DFT results

r2SCAN meta-GGA gives orthorhombic CaAgCuCl4 [#62] an atomic volume of 24 Å^3/atom.
r²SCAN+rVV10 predicts that VTeF [Cmmm] has an atomic volume of 18 Å^3/atom.
HSE06 hybrid DFT predicts that trigonal Fe2TcO5 [#165] has an atomic volume of 10 Å^3/atom.
r2SCAN meta-GGA predicts that triclinic Sr2MoOS3 [#1] has an atomic volume of 21 Å^3/atom.
r²SCAN+U gives NiSi2O5 [P1] an atomic volume of 13 Å^3/atom.
r²SCAN+U predicts that cubic Co4B6O13 [#217] has an atomic volume of 9 Å^3/atom. In the lab, it shows a volume of 9.11 Å³/atom (diffraction).
r2SCAN meta-GGA gives CuAlS2 [P-4m2] an atomic volume of 18 Å^3/atom. When CuAlS2 (I-42d) is measured, the volume is 18.38 Å³/atom (diffraction).
r2SCAN meta-GGA predicts that orthorhombic Zr5TiN2 [#51] has an atomic volume of 17 Å^3/atom.
r²SCAN+rVV10 gives cubic Pb3Se4 [#221] an atomic volume of 29 Å^3/atom.
r2SCAN meta-GGA gives monoclinic Fe2BP [#4] an atomic volume of 10 Å^3/atom.
r2SCAN meta-GGA predicts that monoclinic Mg3Ru2In5 [#4] has an atomic volume of 24 Å^3/atom.
r²SCAN+U gives Y3MnO6 [Cmc21] an atomic volume of 13 Å^3/atom.